Experimentally, unstrained AlAs (F-43m) has a band gap of 2.16 eV (298 K). Within HSE06@PBE, wurtzite aluminium arsenide (space group P6_3mc, hexagonal) (-1.2% uniaxial deformation along [11-20]) is found to have a calculated electronic band gap of 2.27 eV.
Within r2SCAN, rhombohedral Ta2CS (space group R-3m, rhombohedral) (-2.4% equibiaxial strain in (10-10)) is found to have a calculated electronic band gap of 0.00 eV.
Within r2SCAN, Pb3HfTi2O9 (space group Cmmm) is found to have a calculated electronic band gap of 2.44 eV.
Within r2SCAN, hexagonal CoCu (space group P6_3/mmc, hexagonal) (+1.6% uniaxial deformation along [1-100]) is found to have a calculated electronic band gap of 0.00 eV.
Within LDA, Cs4GaVAs4 (space group I222) is found to have a calculated electronic band gap of 0.00 eV.
Within HSEsol, Ti2GeSiO8 (space group C2/m) (on the lattice of Sn2GeSiO8) is found to have a calculated electronic band gap of 2.41 eV.
As measured, SiC (4H) has a band gap of 3.2 eV (approximate value). Within r2SCAN+D4, hexagonal carborundum (space group P-6m2, hexagonal) is found to have a calculated electronic band gap of 0.00 eV.
When BaAu5 (P6/mmm) is measured, the band gap is 0 eV (a metal, no gap). Within PBEsol+SOC, hexagonal BaAu5 (space group P6/mmm, hexagonal) is found to have a calculated electronic band gap of 0.00 eV.
In the lab, unstrained BaZrO3 (perovskite, Pm-3m) shows a band gap of 5.0 eV (powder, optical spectroscopy). cubic perovskite barium zirconium oxide (-2.4% uniaxial deformation along [001]) was studied in PBE0@PBE, where its calculated electronic band gap equals 5.67 eV.
trigonal Mo4GaCP2 (space group P-3m1, trigonal) was studied in LDA, where its calculated electronic band gap equals 0.00 eV.
monoclinic Hf2ZrGeO8 (space group C2/m, monoclinic) was studied in PBEsol, where its calculated electronic band gap equals 2.00 eV.
Within PW91, Ba2Au3Sb3O8 (space group R32) is found to have a calculated electronic band gap of 0.00 eV.
Within LDA, orthorhombic ordered Si0.5Ge0.25Sn0.25 (space group Pmm2, orthorhombic) (remark: doubtful: so small a gap may close between the k-points) is found to have a calculated electronic band gap of 0.02 eV.
YInGa2Al2P6 (space group Cm) (-0.8% biaxial strain in the (010) plane) was studied in HSE06@PBE, where its calculated electronic band gap equals 2.01 eV.
monoclinic In3Ag5O4 (space group C2/m, monoclinic) (3 GPa) was studied in r2SCAN, where its calculated electronic band gap equals 0.00 eV.
Experimentally, InGaS3 (P61) has a band gap of 2.73 eV (imaging spectroscopic ellipsometry). tetragonal InGaS3 (space group I4/mcm, tetragonal) was studied in PBEsol, where its calculated electronic band gap equals 0.00 eV.
Within HSE06@PBE, trigonal ordered Cd0.5Zn0.5Te (space group P3m1, trigonal) (+1.5% equibiaxial strain in (0001)) is found to have a calculated electronic band gap of 1.32 eV.
Within PBE+D3(BJ), monoclinic ordered Hf0.5Zr0.5S2 (space group C2/m, monoclinic) ((100) plane strained biaxially by +1%, remaining dimensions unchanged) is found to have a calculated electronic band gap of 0.80 eV.
Within PBE+D3(BJ), monoclinic PbCd3Se2Te2 (space group Cm, monoclinic) is found to have a calculated electronic band gap of 0.82 eV.
Within PBE, rhombohedral PtNi3Sn4 (space group R3m, rhombohedral) is found to have a calculated electronic band gap of 0.00 eV.
Within r2SCAN, a sheet of stannous sulfide is found to have a calculated electronic band gap of 1.64 eV.
MoReS3Te (space group P3m1) (at 0.5 GPa) was studied in PBE+D3(BJ), where its calculated electronic band gap equals 0.00 eV.
As measured, SrS (Fm-3m) has a band gap of 4.3 eV (face-centred cubic). Within HSE03, rock-salt SrS (space group Fm-3m) is found to have a calculated electronic band gap of 3.24 eV.
Within HSE06@PBE, HgMgS2 (space group P3m1) is found to have a calculated electronic band gap of 1.75 eV.